Simulation summary

| crystal | space group | case | theory | remark | result | measured |
|---|---|---|---|---|---|---|
| W<sub>3</sub>VS<sub>7</sub>Te | P3m1, no. 156 | spins ferromagnetic | rev-vdW-DF2 | - | density of states within about 0.4 eV of the Fermi level 0.204 states/eV per atom; spin polarisation near the Fermi level -21.92 %; largest spin moment on one atom 0.649 μB | - |
| FePt<sub>3</sub> | Cmcm, no. 63 | on the lattice of FeIr3 | DFT-PBEsol | - | mean distance to the nearest neighbour 2.630 Å; mean distance from the Pt site to its 12 nearest neighbours 2.667 Å | - |
| FeMn<sub>3</sub>Pd<sub>3</sub> | Cm, no. 8 | - | PET-OMat-S (machine-learned potential) | not the ground state | bulk modulus 120 GPa | - |
| Cu5FCl4 | I4/mmm | - | SevenNet-l3i5+D3(BJ) (machine-learned potential) | - | lowest optical phonon at the zone centre (negative if imaginary) -130.3 cm⁻¹ | - |
| CoPtNi<sub>3</sub>Al<sub>3</sub> | Amm2, no. 38 | +0.5% biaxial strain in the (010) plane | DFT-HSE06 | - | calculated band gap 0.00 eV | - |
| SrCu | I4/mmm, no. 139 | - | DFT-r2SCAN | - | density 3.840 g/cm³; mean distance to the nearest neighbour 2.738 Å; lattice constant a 11.03 Å; lattice constant c 4.301 Å; shortest distance from Cu to another atom 2.364 Å | - |
| Sn<sub>6</sub>NO | R-3, no. 148 | - | PET-OMat-S (machine-learned potential) | doubtful: it relaxed to a cell whose proportions differ from the given one's by over 8% | elastic constant C11 69.73 GPa; elastic constant C12 64.12 GPa; elastic constant C13 58.77 GPa; elastic constant C33 64.36 GPa; elastic constant C44 5.82 GPa | - |
| MnPd<sub>7</sub> | R-3m, no. 166 | - | DFT (LDA) | - | calculated band gap 0.00 eV | - |
| IrSnTe<sub>4</sub> | P2/m, no. 10 | - | r2SCAN+rVV10 | - | lattice constant a 5.538 Å; lattice constant b 4.076 Å; lattice constant c 7.256 Å; density 8.332 g/cm³; mean distance to the nearest neighbour 2.713 Å; β of the conventional cell 91.85 ° | - |
| Hf<sub>3</sub>TaS<sub>2</sub>Te<sub>5</sub>Se | Pm, no. 6 | +3% biaxial strain in the (010) plane | r2SCAN+D3(BJ) | - | density of states within about 0.4 eV of the Fermi level 0.384 states/eV per atom; energy relative to the unstrained cell 9.935 meV/atom; mean in-plane stress, positive in tension 1.800 GPa | - |
| ScAuSn | P-62m, no. 189 | - | DFT-r2SCAN | - | volume 21.1 Å³/atom | ScAuSn (F-43m): volume 22.04 Å³/atom (diffraction) |
| Ag<sub>8</sub>Ga | I4/mmm, no. 139 | - | DFT-r2SCAN | - | bulk modulus 102 GPa | - |